Simulation summary

Calculations on Ta2V3CN4 (space group #139) with r2SCAN yield a calculated band gap of 0.00 eV.

With PBE+D3(BJ), we obtain for BiAsSe2 (space group P3m1) a calculated band gap of 0.00 eV.

With GW (G₀W₀@PBE), we obtain for GeSi5 (space group #44) (+2% uniaxial strain parallel to [001]) a calculated band gap of 0.92 eV.

Calculations on AlSc4N5 (space group R-3m) (+2% biaxial strain in the (0001) plane) with HSE06 yield a calculated band gap of 1.15 eV.

With HSE06@PBE, we obtain for ordered NaTa0.5Nb0.5O3 (space group #25) (P = 6 GPa) a calculated band gap of 3.92 eV.

With WC, we obtain for ordered Mg0.5Zn0.5O (space group #156) a calculated band gap of 1.70 eV. In the lab, Mg0.5Zn0.5O (alloy) shows a band gap of 4.5 eV (film, metastable solid solution).

With mBJ, we obtain for La2Lu2N3F3 (space group Pm) (+2% biaxial strain in the (001) plane) a calculated band gap of 2.56 eV.

Calculations on WO2 (space group #160) with r2SCAN+rVV10 yield a calculated band gap of 1.15 eV.

With revPBE, we obtain for Cs-I a calculated band gap of 0.00 eV. In experiments on it, the band gap is 0 eV (bcc, a metal, no gap).

Calculations on ordered In0.75Ga0.25Se (space group #156) (-2% (0001) biaxial strain) with HSE06@PBE yield a calculated band gap of 1.40 eV.

With HSE06, we obtain for Pb2ZrTiO6 (space group P4mm) a calculated band gap of 3.74 eV.

With HSE06@PBE, we obtain for MgAl2HfO6 (space group #123) a calculated band gap of 3.83 eV.

With PBEsol, we obtain for GdLaO3 (space group #156) a calculated band gap of 3.30 eV.

With HSE06@PBE, we obtain for SnZnO2 (space group #99) a calculated band gap of 2.21 eV.

With PBE+D3(BJ), we obtain for WSSe (space group #156) (+0.8% (0001) biaxial strain) a calculated band gap of 0.65 eV. Measurements on WSSe (P3m1) find an optical gap of 1.89 eV (film, 1 layer, 4 K, reflectance contrast and photoluminescence).

Calculations on Al2MnNi (space group #123) (-4.5% biaxial (100) strain at constant perpendicular cell length) with PBE yield a calculated band gap of 0.00 eV.

With PBEsol, we obtain for MgGeSi2P4 (space group #82) a calculated band gap of 0.00 eV.

With r2SCAN, we obtain for ordered ScIn0.5Ga0.5Se3 (space group #146) (+3% (0001) biaxial strain) a calculated band gap of 1.08 eV.

Calculations on CsSbNb2O7 (space group #123) with HSE06@PBE yield a calculated band gap of 3.32 eV.

With r2SCAN, we obtain for Y2Ga5N7 (space group #166) a calculated band gap of 1.43 eV.

With r2SCAN0, we obtain for YSc4GaN6 (space group #99) a calculated band gap of 1.98 eV.

Calculations on KCuH2O2 (space group C2) (at 10 GPa) with PBE+D3(BJ) yield a calculated band gap of 2.52 eV.

With HSE06@PBE, we obtain for W2Mo2Se3Te5 (space group P3m1) a calculated band gap of 0.98 eV.

With PBE, we obtain for SrPbTi2O6 (space group Imm2) (on the lattice of BaSrTi2O6) a calculated band gap of 2.23 eV. When Pb0.5Sr0.5TiO3 (alloy) is measured, the optical gap is 3.55 eV (film).